Calculated properties

At the GGA-PBE level, WC2 (space group P6_222) shows a density of states within about 0.2 eV of the Fermi level of 0.317 states/eV per atom.

At the GGA-PBEsol level, ordered ZnS0.75Se0.25 (space group Pm) (under uniaxial strain of +1.5% in the [001] direction, other dimensions fixed) shows a calculated band gap of 1.67 eV.

At the GGA-PBEsol level, ordered Hf0.5Zr0.25Ti0.25Se2 (space group P-42m) (remark: without LO-TO splitting) shows a top optical phonon of 257 cm⁻¹.

As measured, FeSe (P4/nmm) has a plasma energy of 1.36 eV (film, in the basal plane, 300 K, infrared conductivity). According to rev-vdW-DF2, FeSe (ferrous selenide) (space group Fm-3m) (remark: not the ground state) has a density of states within about 0.2 eV of the Fermi level of 1.930 states/eV per atom, a mean Fermi velocity of 2.377 10⁵ m/s, a spin polarisation near the Fermi level of -74.37 %, a largest spin moment on one atom of 2.772 μB, a Drude plasma energy (mean over directions) of 6.283 eV and a resistivity times mean free path, ρλ (mean over directions) of 5.867 10⁻¹⁶ Ω m².